Calculated properties

HSE06+D3 gives monoclinic Ag₂HfBr₂Cl₄ in #12 a V/N of 27.7 Å3/atom.
SCAN+rVV10 gives tetragonal VMo₂ in #139 a V/N of 14.7 Å3/atom.
r2SCAN predicts that tetragonal CuBiOTe in #129 (+0.75% strain applied along the [100] axis) has a V/N of 19.6 Å3/atom.
r2SCAN gives orthorhombic SnCSi in #44 a V/N of 17.1 Å3/atom.
PBEsol gives MgHg3Se4 in P-43m a V/N of 28.3 Å3/atom.
HSE03 predicts that tetragonal Rb₂CrF₅ in #123 (under biaxial strain of +3% in the (001) plane) has a V/N of 20.5 Å3/atom. When unstrained Rb2CrF5 (Pnma) is measured, the volume is 16.11 Å³/atom (diffraction).
rev-vdW-DF2 gives monoclinic Hf₃ZrGeSi in #5 a V/N of 19.2 Å3/atom.
HSE06 gives tetragonal WRh₂Al₃ in #123 a V/N of 13.8 Å3/atom.
SCAN+rVV10 predicts that RbTlS in P3m1 has a V/N of 33.2 Å3/atom.
Stillinger-Weber (force field) predicts that orthorhombic ZnCd₄SSe₄ in #44 has a V/N of 26.0 Å3/atom.
WC predicts that cubic BaMoO₃ has a V/N of 13.0 Å3/atom.
HSE06 gives tetragonal PbTe₂ in #140 a V/N of 33.3 Å3/atom.
HSE06+D3(BJ) gives 3R-tantalum disulphide (under biaxial strain of -1% in the (0001) plane) a V/N of 17.9 Å3/atom. When unstrained TaS2 (Fmm2) is measured, the volume is 35.06 Å³/atom (diffraction).
r²SCAN+SOC predicts that AgK2Rb2F5 in C2/m has a V/N of 19.1 Å3/atom.
r2SCAN gives cubic ZrPtCuSn in #216 a V/N of 17.4 Å3/atom.
r²SCAN+D3(BJ) predicts that bixbyite gallia has a V/N of 9.9 Å3/atom. Experiment gives Ga2O3 (C2/m) a volume of 10.44 Å³/atom (273 K, diffraction).
PBEsol predicts that tetragonal TaCuAl₂ in #123 has a V/N of 14.6 Å3/atom.
HISS gives Li3BiTe4 in Cmmm a V/N of 26.1 Å3/atom.
PBEsol predicts that YCuIn3 in I4mm has a V/N of 22.1 Å3/atom.
PBEsol gives tetragonal Fe₂RuIn₃ in #123 a V/N of 15.7 Å3/atom.
PBEsol predicts that B3PAsSb in P3m1 has a V/N of 14.3 Å3/atom.
PET-MAD-S 1.6 (machine-learned potential) predicts that rhombohedral NaIrTe₂ in #160 has a V/N of 25.6 Å3/atom.
PBEsol gives orthorhombic Fr₂CdTe₂ in #72 a V/N of 45.7 Å3/atom.
PET-MAD-S 1.6 (machine-learned potential) gives SrCaCd in P4/nmm a V/N of 37.0 Å3/atom.